formula & symmetry & case & functional & remark & result & expt. \\
\hline
Al₇PSb₆ & I4̄m2 & - & HSE06 & - & calculated largest energy gap near the Fermi level 1.427 eV; calculated E_LUMO − E_HOMO 1.427 eV & - \\
InAlPSb & P1 & neutral In vacancy (site 2 of 4), calculated in a cell of 32 atoms & PBEsol & doubtful: it relaxed to a cell whose proportions differ from the given one's by over 8% & calculated largest energy gap near the Fermi level 0.357 eV; calculated E_LUMO − E_HOMO 0.000 eV & - \\
Zn₂SiO₄ phase II & - & - & TASK & - & calculated largest energy gap near the Fermi level 4.629 eV; calculated E_LUMO − E_HOMO 4.629 eV & Zn2SiO4 (willemite, R-3): band gap = 5.4 eV \\
GaAl₄BN₆ & P3 & neutral B vacancy, calculated in a cell of 72 atoms & HISS & - & calculated largest energy gap near the Fermi level 2.806 eV; calculated E_LUMO − E_HOMO 1.838 eV; total magnetization of the cell 3 μ_B; maximum local spin moment 0.594 μ_B & - \\
ReOCl₄ & I4 & - & HSE06 & - & calculated largest energy gap near the Fermi level 1.739 eV; calculated E_LUMO − E_HOMO 1.739 eV; maximum local spin moment 0.409 μ_B & - \\
delafossite ScCuO2 & R-3m & - & DD-PBE0 & - & calculated largest energy gap near the Fermi level 3.743 eV; calculated E_LUMO − E_HOMO 3.743 eV & optical gap = 3.88 eV (3-layer polytype, powder, UV-vis absorption spectra) \\
SbVO₄ & I4₁md & - & HSE06 & doubtful & calculated largest energy gap near the Fermi level 1.704 eV & - \\
Ga7AlSiAs7 & P1 & far pair & r2SCAN & - & calculated largest energy gap near the Fermi level 1.181 eV; calculated E_LUMO − E_HOMO 0.000 eV & - \\